Simulation summary

RbBa2ReO6 (No. 14) / r2SCAN / D_calc 6.41 g/cm3 / cohesion energy 5.40 eV atom⁻¹
ScHf6TaGe16 (No. 1) / r2SCAN / shear modulus 74 GPa / Young's modulus of elasticity 184 GPa
Ca20PbHgSn6As6Se18 (No. 162) / r2SCAN+rVV10 / D_calc 4.53 g/cm3 / formation energy ΔEcp relative to the most competing phases 37 meV/atom / cohesion energy 4.33 eV atom⁻¹
V2FePd3 (P4/mmm), (001) surface / r2SCAN / surface energy σ 1.6 J/m2
La6InAl3Se14 (No. 143) / r2SCAN / D_calc 5.51 g/cm3 / formation energy ΔEcp relative to the most competing phases 63 meV/atom / cohesion energy 4.78 eV atom⁻¹
ordered TiGe0.25Si0.75 (No. 11) / r2SCAN / compression modulus 150 GPa
CsSc3Ru2Sn (I4/mmm), (001) surface / PBEsol / electron work function 1.3 eV
Zr7SnO16 (No. 1) / HSE06 / theoretical Eg^SOC 5.02 eV
K4Cu2Te2S (No. 15) / G₀W₀@r2SCAN / G₀W₀ onset energy for fast impact ionization by hot electrons 6.5 eV / onset energy of fast impact ionization for holes (G0W0) 9.8 eV / G0W0 electron lifetime at 15 eV above the CBM 0.52 fs / theoretical G0W0 band gap used for the impact ionization rates 3.34 eV
cubic Rb2Se / r2SCAN / V/N 43 A^3/atom; vs measured: volume 42.97 Å³/atom (diffraction)
K2Ga6Sn7Sb4 (No. 216) / r2SCAN+rVV10 / magnetization M 0.0 μ_B/atom
CaMgAuI5 (C2/m), ion: Mn2+ / r2SCAN+U, scaled to measurement / photoluminescence (PL) emission energy of divalent manganese from r2SCAN with a Hubbard U correction 1.82 eV
BaRu2Si2 (No. 70) / r2SCAN / formation energy from the elements -0.7 eV atom⁻¹
MoIn31Sn16Te16 (P2) / r2SCAN+rVV10 / magnetization M 0.0 μ_B/atom
BaCu2TiS4 (No. 152) / HSE06 / theoretical smallest direct band-gap energy Eg,dir 2.33 eV / theoretical Eg^SOC 2.27 eV / D_calc 4.11 g/cm3 / formation energy ΔEcp relative to the most competing phases 33 meV/atom
Cs2NdYTe4 (No. 10) / r2SCAN / formation energy from the elements -1.7 eV atom⁻¹
In6W2TeO18 (No. 150), (10-11) facet / r2SCAN (remark: may be polar) / surface energy σ 1.4 J/m2
Rb4NaVWO4F8 (No. 11) / r2SCAN+rVV10 / V/N 15 A^3/atom
Cs2Pd9Pt4Rh2Te30 (No. 8), (001) facet / r2SCAN / E_ads of OH (r2SCAN) 0.54 eV / E_ads of OOH (r2SCAN) 3.53 eV / r2SCAN adsorption energy difference (OH minus OOH) -2.98 eV
Cd2Ti4N3 (P-6m2) / r2SCAN / V/N 13 A^3/atom
Sc15InHfSi15O56 (No. 5) / r2SCAN / V/N 9 A^3/atom
CrCo6IrAs24 (No. 2) / HSE06 / theoretical energy gap 0.0 eV
BaSc7As4S4 (No. 47) / r2SCAN / theoretical energy gap 0.0 eV
Bi2SiO4(SO4) (No. 82) / DD-RSH-CAM with spin-orbit coupling / theoretical energy gap 4.5 eV
Sc2C3 (I4/mmm) / r2SCAN / magnetization M 0.0 μ_B/atom
Li2PrAlO4 (I-42m), (001) surface / r2SCAN / surface energy σ 1.1 J/m2
Gd2MoO6 (No. 142) / r2SCAN / V/N 13 A^3/atom
HfPt5Si (P4/mmm), (001) surface / r2SCAN / electron work function 5.2 eV
V2Tc2Si (I4/mmm) / r2SCAN / formation energy from the elements -0.5 eV atom⁻¹
LaV3O9 (P63/m) / HSE06 / theoretical smallest direct band-gap energy Eg,dir 4.55 eV
NaAgCl2 (No. 166) / r2SCAN / formation energy from the elements -1.4 eV atom⁻¹
ZrSnN2 (No. 10) / HSE06 / theoretical smallest direct band-gap energy Eg,dir 1.74 eV / D_calc 5.19 g/cm3